DFT results

Crystal & Space group & Case & Method & Remark & Result & lab value \\
\hline
AuSn2 & I4/mmm & - & PET-OMat-S (machine-learned potential) & - & enthalpy of formation -0.07 eV/atom & AuSn2 (Pbca): formation enthalpy -42.61 kJ/mol (solution calorimetry) \\
HfMn6Sn6 & P6/mmm & spins alternating (10-11) planes & DFT-PBEsol & - & total magnetic moment per atom 0.00 Bohr magnetons per atom & - \\
CoCu6Ni2Pt3 & Pmm2 & +1.2% biaxial strain in the (100) plane & PET-OMat-S (machine-learned potential) & - & volume 12.8 Å³ per atom & - \\
MgPbSSe & P-6m2 & - & DFT (LDA) & - & volume 30.3 Å³ per atom & - \\
PbZrO3 (lead zirconate) & Pnma & - & DFT-PBEsol & - & calculated lowest direct band-gap energy E_dir 2.622 eV & - \\
Br2I2InLi & P2/m & - & HSE06@PBE & - & calculated electronic band gap 2.23 eV & - \\
ordered MoSe0.5S1.5 & - & sheet, +1.6% biaxial strain in its plane & DFT-r2SCAN & doubtful & electron affinity (EA) 4.11 eV & - \\
h-boron nitride & - & -2% biaxial strain in the (0001) plane & non-SCC DFTB+LJ (tight binding) & - & calculated lowest direct band-gap energy E_dir 3.449 eV & BN (hexagonal (layered), P63/mmc): smallest direct gap 6.42 eV (film, 300 K, photocurrent excitation spectroscopy) \\
Al2LaO6Ti & R32 & - & DFT-PBE & - & theoretical density 5.348 g/cm3; average nearest-neighbor distance 1.968 Å; a 5.261 Å; c 13.09 Å; avg. NN distance at the Ti site (3 neighbors) 2.041 Å & - \\
CrMo2N6Ti3 & P-6 & -1.5% biaxial strain in the (0001) plane & DFT-PBEsol & - & volume 9.8 Å³ per atom & - \\
MgTiO3 (magnesium titanate) & C2/m & - & rigid-ion Morse (force field) & doubtful: it relaxed to a cell whose proportions differ from the given one's by over 8% & lowest zone-center optical phonon frequency (negative if imaginary) 122.1 1/cm & - \\
zinc-blende gallium antimonide & F-43m & - & DFT-r2SCAN & - & Voigt–Reuss–Hill shear modulus 31.85 GPa; modulus of elasticity (Hill average) 79.31 GPa; elastic stiffness constant C11 83.11 GPa; elastic stiffness constant C12 36.19 GPa; elastic stiffness constant C44 39.10 GPa & shear modulus 34.2 GPa (isotropic average of measured elastic constants), Young's modulus 88 GPa (zincblende, isotropic polycrystal average), C11 88.5 GPa (single crystal, 298 K, adiabatic), C12 40.3 GPa (cubic), C44 43.3 GPa (zincblende, single crystal) \\